Computed values

Q: What does r2SCAN+DMFT at 600 K give for orthorhombic VO (vanadium(II) oxide) [Pmmn, #59] (double counting: following, bands: r2scan, kelvin: 600)?
A: The proportion of states on the magnetic ions at the poorer edge of the DMFT band gap, defined as 0 if the gap is absent or set by a broad band is 92 %.

Task: estimate the B3LYP result for monoclinic Dy2Ti2O7 (dysprosium dititanate) [C2/m, #12].
Answer: enthalpy of formation -3.7 eV/atom

Task: estimate the r²SCAN result for monoclinic Ca3MoO5 [C2/m, #12].
Answer: ρ 3.96 g/cm3, energy above the convex hull of competing phases 135 meV per atom and E_coh 5.67 eV/atom

Task: estimate the r²SCAN result for hexagonal NbSn [P63/mmc, #194].
Answer: ρ 7.61 g/cm3, E_coh 4.60 eV/atom and DOS(EF) 0.724 per eV per atom

Q: What does r²SCAN give for orthorhombic TiWN2 [Imm2, #44]?
A: The enthalpy of formation is -1.2 eV/atom.

Task: estimate the r²SCAN result for rhombohedral Ti6CrFe5N2 [R-3m, #166].
Answer: B0 170 GPa

Task: estimate the r²SCAN result for a (210) slab of orthorhombic FeNiSi [Pnma, #62].
Answer: surface formation energy 1.9 J/m^2

Q: What does r2SCAN+U give for orthorhombic BiCu2O2(PO4) [Pnma, #62]?
A: The V/N is 12 Å3/atom.
In the lab, it shows a volume of 11.86 Å³/atom (diffraction).

Task: estimate the r²SCAN result for the (130) surface of Nb2ReCoB3 [Cmcm].
Answer: surface formation energy 2.8 J/m^2

Task: estimate the r²SCAN result for orthorhombic Ti2MoCr [Pmma, #51].
Answer: V/N 15 Å3/atom

Q: What does r²SCAN give for triclinic InMoO [P-1, #2]?
A: The ρ is 7.43 g/cm3, the energy above the convex hull of competing phases is 73 meV per atom, the E_coh is 4.63 eV/atom and the DOS(EF) is 0.32 per eV per atom.

Task: estimate the r²SCAN result for tetragonal La2CuMnPO2Te [P4/nmm, #129].
Answer: magnetization M 0.0 μB/atom

Task: estimate the PBEsol+DMFT at 600 K with a fixed double counting result for cubic Ti3Al2O [P4132, #213].
Answer: proportion of states on the magnetic ions at the poorer edge of the DMFT band gap, defined as 0 if the gap is absent or set by a broad band 0.00 %

Task: estimate the r2SCAN+rVV10 result for trigonal Ge3TaSb23Se43 [P3, #143] (no spin).
Answer: enthalpy of formation -0.2 eV/atom

Q: What does r²SCAN give for triclinic CaAg4O3 [P-1, #2]?
A: The V/N is 16 Å3/atom.

Task: estimate the r²SCAN result for W2CuSn [Pmm2].
Answer: ρ 12.75 g/cm3, energy above the convex hull of competing phases 84 meV per atom, E_coh 5.69 eV/atom and DOS(EF) 0.40 per eV per atom

Task: estimate the r²SCAN result for triclinic Cu3MoO6 [P-1, #2].
Answer: largest local moment 0.57 μ_B, μ_0M_s 0.00 T and energy advantage of parallel spin alignment over the best alternative arrangement -37 meV per magnetic atom

Q: What does G0W0@r2SCAN give for ScGaAl2O6 [R3]?
A: The calculated direct–fundamental quasiparticle gap difference (G₀W₀, electron–hole interaction neglected) is 0.00 eV.

Q: What does r2SCAN+rVV10 give for trigonal MoAgAsS [P3m1, #156]?
A: The ρ is 6.94 g/cm3, the energy above the convex hull of competing phases is 79 meV per atom and the E_coh is 4.23 eV/atom.

Task: estimate the r²SCAN result for Ti7Mn8Sn5 [I4/m].
Answer: magnetization M 0.8 μB/atom

Q: What does r2SCAN+rVV10 give for monoclinic RuIr2O7 [C2/c, #15]?
A: The magnetization M is 0.0 μB/atom.

Task: estimate the r2SCAN+U result for orthorhombic VMoF7 [Imma, #74].
Answer: enthalpy of formation -2.9 eV/atom

Q: What does PET-OMat, harmonic, on a structure that the potential relaxed and DFT didn't give for Gd3Nb4O3 [Cm]?
A: The MLIP-predicted lowest ω_opt(Γ) (< 0 if imaginary) is -3 cm-1, the highest Γ-point phonon frequency without LO-TO splitting (machine-learning potential) is 588 cm-1, the MLIP-predicted frequency of the softest cell-doubling mode (negative for an unstable mode) is -16 cm-1, the largest imaginary phonon frequency from a machine-learning potential (given as negative, 0 if none) is -16 cm-1 and the maximum phonon frequency (machine-learning potential) is 606 cm-1.

Q: What does r²SCAN give for Cr2Si [P31m]?
A: The largest local moment is 2.78 μ_B, the μ_0M_s is 0.00 T and the Fermi-level spin polarization magnitude is 0.00 %.